Formula	Space group	Case	experimental value	Method	Remark	Result
MgY2	P4/mmm, tetragonal	La_Y (13-fold site), site fraction 1/16	-	DFT-r2SCAN	-	average DOS within approximately ±0.4 eV of the Fermi level 1.187 states/eV per atom
gamma-TiAl	P4/mmm	As substituting for Al, 6.25% As	-	DFT-HSE06	-	average DOS within approximately ±0.4 eV of the Fermi level 0.540 states/eV per atom
Ti5Rh	P4/mmm, tetragonal	W_Ti (next to 1 Rh and 12 Ti), site fraction 1/20	-	DFT-r2SCAN	-	average DOS within approximately ±0.4 eV of the Fermi level 1.221 states/eV per atom
Co	Fm-3m, cubic	-	Co (cubic close-packed (fcc), nanocrystalline, Fm-3m): ordered moment 1.8 μB (film, 21.6 nm, for Co, 300 K, SQUID magnetometry)	WC	-	average DOS within approximately ±0.4 eV of the Fermi level 1.186 states/eV per atom; spin polarization near the Fermi level -55.12 %; maximum site-projected spin moment 1.614 Bohr magnetons
Ti3Pt	Pm-3n, cubic	Cd_Ti, 4.17% Cd doping	-	DFT-r2SCAN	-	average DOS within approximately ±0.4 eV of the Fermi level 1.088 states/eV per atom
Cr4TiSe8	P-3m1	Te substituting for Se (4-fold site), 1 in 16	-	rMS-RPBEl	-	average DOS within approximately ±0.4 eV of the Fermi level 0.312 states/eV per atom; spin polarization near the Fermi level 51.70 %; total magnetization of the cell 23.58 Bohr magnetons; maximum site-projected spin moment 3.095 Bohr magnetons
LaYPS	R3m	Te substituting for S, 1 in 7	-	DFT-PBEsol	-	average DOS within approximately ±0.4 eV of the Fermi level 0.355 states/eV per atom
CrSb3S8	R-3m, rhombohedral	-	-	revTPSS	-	average DOS within approximately ±0.4 eV of the Fermi level 0.293 states/eV per atom; spin polarization near the Fermi level -7.76 %; maximum site-projected spin moment 2.434 Bohr magnetons
Ba3TiAl2O9	P-3m1, trigonal	-	-	OFR2	doubtful: the average over energy may be far from the value at the Fermi level itself, and can even change the other way	average DOS within approximately ±0.4 eV of the Fermi level 0.717 states/eV per atom
Mo5RuAgAl	Pmm2, orthorhombic	neutral O_i, 32-atom supercell	-	DFT-r2SCAN	-	average DOS within approximately ±0.4 eV of the Fermi level 0.541 states/eV per atom
Sn5TeSe5	P-1	-	-	DFT-HSE06	-	average DOS within approximately ±0.4 eV of the Fermi level 0.330 states/eV per atom
W3ReSe8	Imm2	-	-	DFT-HSE06	-	average DOS within approximately ±0.4 eV of the Fermi level 0.168 states/eV per atom